First-principles data

| crystal | space group | case | method | result | expt. |
|---|---|---|---|---|---|
| EuSn2 | P-3m1, No. 164 | - | PBEsol | lattice constant a 4.599 Å; lattice constant c 4.800 Å; density 7.355 g/cm³; mean distance to the nearest neighbour 3.009 Å; mean distance from Eu to its 6 nearest neighbours 3.212 Å | - |
| SrAg5 | P6/mmm | +1.5% biaxial strain in the (11-20) plane | r²SCAN | lattice constant a 5.730 Å; lattice constant c 4.697 Å; density 7.923 g/cm³; mean distance to the nearest neighbour 2.905 Å; shortest distance from Ag to its first shell of neighbours 2.797 Å; longest distance from Ag to its first shell of neighbours 2.888 Å | unstrained SrAg5 (D2d, P6/mmm): a = 5.68, c = 4.62 Å; unstrained SrAg5 (hexagonal, P6/mmm): density = 8.16 g/cm³ |
| Ba2Ag3In | Cm, No. 8 | - | r²SCAN | lattice constant a 11.45 Å; lattice constant b 5.087 Å; lattice constant c 8.228 Å; density 6.756 g/cm³; mean distance to the nearest neighbour 3.086 Å; β of the conventional cell 133.0 ° | - |
| γ-indium monoselenide | R3m, No. 160 | P = 6 GPa | r2SCAN+D3(BJ) | lattice constant a 3.878 Å; lattice constant c 23.72 Å; density 6.250 g/cm³; mean distance to the nearest neighbour 2.589 Å; shortest distance from In to its first shell of neighbours 2.587 Å; longest distance from In to its first shell of neighbours 2.705 Å | InSe (rhombohedral, R3m) at ambient pressure: a = 4.005, c = 24.96 Å (X-ray diffraction), density = 5.53 g/cm³ |
| InGa3N4 | Pmm2, No. 25 | P = 16 GPa | r²SCAN | lattice constant a 3.178 Å; lattice constant b 6.408 Å; lattice constant c 4.510 Å; density 6.870 g/cm³; mean distance to the nearest neighbour 1.927 Å; shortest distance from Ga to its first shell of neighbours 1.898 Å | - |
| Mg3TaN3 | Cmcm | - | r²SCAN | lattice constant a 7.817 Å; lattice constant b 10.60 Å; lattice constant c 4.426 Å; density 5.361 g/cm³; mean distance to the nearest neighbour 2.024 Å; shortest distance from N to its first shell of neighbours 1.916 Å | - |
| Ga3P2Sb | I-4m2 | +2.4% biaxial strain in the (001) plane | r²SCAN | lattice constant a 4.110 Å; lattice constant c 16.67 Å; density 4.633 g/cm³; mean distance to the nearest neighbour 2.454 Å; shortest distance from Sb to its first shell of neighbours 2.602 Å; longest distance from Sb to its first shell of neighbours 2.602 Å | - |
| GdGa3O6 | R3, No. 146 | uniaxial strain ε = -1.2% along [0001] | PBEsol | lattice constant a 5.227 Å; lattice constant c 13.51 Å; density 7.206 g/cm³; mean distance to the nearest neighbour 1.969 Å; shortest distance from O to its first shell of neighbours 1.922 Å; longest distance from O to its first shell of neighbours 2.194 Å | - |
| InAl3N3As | Pm, No. 6 | - | r²SCAN | lattice constant a 5.395 Å; lattice constant b 3.391 Å; lattice constant c 6.149 Å; density 4.615 g/cm³; mean distance to the nearest neighbour 1.982 Å; β of the conventional cell 90.61 ° | - |
| BeZnSe2 | Pna2_1, No. 33 | P = 1.5 GPa | r²SCAN | lattice constant a 6.538 Å; lattice constant b 7.600 Å; lattice constant c 6.244 Å; density 4.974 g/cm³; mean distance to the nearest neighbour 2.274 Å; shortest distance from Be to its first shell of neighbours 2.218 Å | - |
| Nb5In | P4/mmm, No. 123 | (001) in-plane biaxial strain of +1.2% | r²SCAN | lattice constant a 3.457 Å; lattice constant c 9.444 Å; density 8.522 g/cm³; mean distance to the nearest neighbour 2.875 Å; shortest distance from In to its first shell of neighbours 2.960 Å; longest distance from In to its first shell of neighbours 3.457 Å | - |
| Ga3Al2Bi3Sb2 | C2, No. 5 | - | r²SCAN | lattice constant a 14.02 Å; lattice constant b 6.276 Å; lattice constant c 9.919 Å; density 6.097 g/cm³; mean distance to the nearest neighbour 2.694 Å; β of the conventional cell 135.0 ° | - |
| 1T-zirconium ditelluride | P-3m1, No. 164 | uniaxial strain ε = +2% along [11-20] | r2SCAN+D3(BJ) | lattice constant a 3.994 Å; lattice constant c 6.676 Å; density 6.164 g/cm³; mean distance to the nearest neighbour 2.898 Å; shortest distance from Te to its first shell of neighbours 2.898 Å; longest distance from Te to its first shell of neighbours 2.913 Å | unstrained ZrTe2 (P-3m1): density = 6.38 g/cm³; unstrained ZrTe2 (octahedral coordination, P-3m1): a = 3.95, c = 6.63 Å |
| LiSr2AgO4 | P4/mmm, No. 123 | uniaxial strain ε = +3% along [001] | HSE06 | lattice constant a 5.684 Å; lattice constant c 3.502 Å; density 5.196 g/cm³; mean distance to the nearest neighbour 2.163 Å; shortest distance from Li to its first shell of neighbours 2.032 Å; longest distance from Li to its first shell of neighbours 2.032 Å | - |
| LaAgSi | I4_1md, No. 109 | (001) in-plane biaxial strain of -1.2% | r²SCAN | lattice constant a 4.271 Å; lattice constant c 15.44 Å; density 6.479 g/cm³; mean distance to the nearest neighbour 2.758 Å; shortest distance from La to its first shell of neighbours 3.268 Å; longest distance from La to its first shell of neighbours 3.375 Å | - |
| GaAlN2 | R3m, No. 160 | (0001) in-plane biaxial strain of +2% | r²SCAN | lattice constant a 3.200 Å; lattice constant c 15.26 Å; density 4.592 g/cm³; mean distance to the nearest neighbour 1.917 Å; shortest distance from N to its first shell of neighbours 1.886 Å; longest distance from N to its first shell of neighbours 1.965 Å | - |
| Nb4AsP3 | C2, No. 5 | (001) in-plane biaxial strain of -0.75% | r²SCAN | lattice constant a 4.731 Å; lattice constant b 11.44 Å; lattice constant c 4.782 Å; density 6.923 g/cm³; mean distance to the nearest neighbour 2.533 Å; shortest distance from P to its first shell of neighbours 2.521 Å | - |
| CaAg2 | Imma, No. 74 | (010) in-plane biaxial strain of -1.5% | r²SCAN | lattice constant a 4.608 Å; lattice constant b 7.380 Å; lattice constant c 7.992 Å; density 6.252 g/cm³; mean distance to the nearest neighbour 2.866 Å; shortest distance from Ag to its first shell of neighbours 2.703 Å | CaAg2 (Imma): a = 4.68, b = 7.26, c = 8.14 Å (diffraction, on the paper's own axes) |
| KAgZn3O4 | Cm | +0.8% biaxial strain in the (010) plane | HSE06 | lattice constant a 12.08 Å; lattice constant b 3.310 Å; lattice constant c 8.539 Å; density 5.422 g/cm³; mean distance to the nearest neighbour 2.062 Å; shortest distance from Ag to its first shell of neighbours 2.208 Å | - |
| LaY2In | P4/mmm, No. 123 | - | r²SCAN | lattice constant a 3.660 Å; lattice constant c 9.272 Å; density 5.768 g/cm³; mean distance to the nearest neighbour 3.360 Å | - |
| Nb2PdSi2 | Immm, No. 71 | uniaxial strain ε = -1.5% along [100] | r²SCAN | lattice constant a 3.713 Å; lattice constant b 5.256 Å; lattice constant c 7.755 Å; density 7.646 g/cm³; mean distance to the nearest neighbour 2.475 Å; shortest distance from Nb to its first shell of neighbours 2.679 Å | - |
| ScGa2AlN4 | Amm2, No. 38 | uniaxial strain ε = +0.75% along [100] | r²SCAN | lattice constant a 3.254 Å; lattice constant b 6.529 Å; lattice constant c 9.030 Å; density 4.630 g/cm³; mean distance to the nearest neighbour 1.937 Å; shortest distance from Sc to its first shell of neighbours 2.030 Å | - |
| AgAlS2 (silver aluminum sulfide) | Pna2_1, No. 33 | P = 6 GPa | r²SCAN | lattice constant a 6.339 Å; lattice constant b 7.829 Å; lattice constant c 6.366 Å; density 4.183 g/cm³; mean distance to the nearest neighbour 2.272 Å; shortest distance from S to its first shell of neighbours 2.210 Å | AgAlS2 (chalcopyrite, I-42d) at ambient pressure: density = 3.94 g/cm³ |
| rhombohedral lithium niobate | R3c, No. 161 | P = 3 GPa | r²SCAN | lattice constant a 5.088 Å; lattice constant c 13.79 Å; density 4.762 g/cm³; mean distance to the nearest neighbour 1.905 Å; shortest distance from Li to its first shell of neighbours 2.017 Å; longest distance from Li to its first shell of neighbours 2.208 Å | LiNbO3 (trigonal 3m, R3c) at ambient pressure: density = 4.64 g/cm³ (single crystal); LiNbO3 (trigonal, R3c) at ambient pressure: a = 5.148 Å (single crystal) |
| Cd2HgTe3 | P-4m2, No. 115 | - | r²SCAN | lattice constant a 4.646 Å; lattice constant c 19.65 Å; density 6.330 g/cm³; mean distance to the nearest neighbour 2.840 Å | - |
| CsRbAuF6 | Cm | +3% biaxial strain in the (010) plane | r²SCAN | lattice constant a 11.27 Å; lattice constant b 5.920 Å; density 5.201 g/cm³; mean distance to the nearest neighbour 2.227 Å; strain normal to the (010) plane -1.874 % | - |
| Ge3Si | P3m1, No. 156 | (0001) in-plane biaxial strain of -2% | r²SCAN | lattice constant a 3.869 Å; lattice constant c 6.557 Å; density 4.804 g/cm³; mean distance to the nearest neighbour 2.390 Å; shortest distance from Ge to its first shell of neighbours 2.378 Å; longest distance from Ge to its first shell of neighbours 2.457 Å | - |
| Rb5AuI4 | I4/mmm, No. 139 | (001) in-plane biaxial strain of +1% | r²SCAN | lattice constant a 5.239 Å; lattice constant c 36.52 Å; density 3.750 g/cm³; mean distance to the nearest neighbour 3.623 Å; shortest distance from I to its first shell of neighbours 3.620 Å; longest distance from I to its first shell of neighbours 3.723 Å | - |
| wolframite-type scandium tantalate | - | (010) in-plane biaxial strain of +1.5% | HSE06 | lattice constant a 4.873 Å; lattice constant b 5.607 Å; lattice constant c 5.185 Å; density 6.798 g/cm³; mean distance to the nearest neighbour 1.961 Å; shortest distance from Sc to its first shell of neighbours 2.099 Å | - |
| AgInSiSe4 | I-4, No. 82 | - | r²SCAN | lattice constant a 5.811 Å; lattice constant c 10.80 Å; density 5.159 g/cm³; mean distance to the nearest neighbour 2.392 Å | - |
| Cu2ZnSiS4 (copper zinc silicon sulfide) | Pmn2_1, No. 31 | (001) in-plane biaxial strain of -1.5% | r²SCAN | lattice constant a 7.202 Å; lattice constant b 6.314 Å; lattice constant c 6.170 Å; density 4.128 g/cm³; mean distance to the nearest neighbour 2.188 Å; shortest distance from Cu to its first shell of neighbours 2.259 Å | Cu2ZnSiS4 (Pmn21): a = 7.437, b = 6.4, c = 6.139 Å (single crystal, 296 K, single-crystal X-ray diffraction, on the paper's own axes); unstrained Cu2ZnSiS4 (wurtz-stannite, Pmn21): density = 3.968 g/cm³ (300 K, X-ray) |
| theta-Al2O3 | C2/m | +2.4% uniaxial strain along [100] | r²SCAN | lattice constant a 12.08 Å; lattice constant b 2.892 Å; lattice constant c 5.580 Å; density 3.582 g/cm³; mean distance to the nearest neighbour 1.786 Å; shortest distance from Al to its first shell of neighbours 1.753 Å | Al2O3 (C2/m): a = 11.795, b = 2.91, c = 5.621 Å (powder, diffraction structure refinement, on the paper's own axes); unstrained Al2O3 (θ, monoclinic, C2/m): density = 3.56 g/cm³ |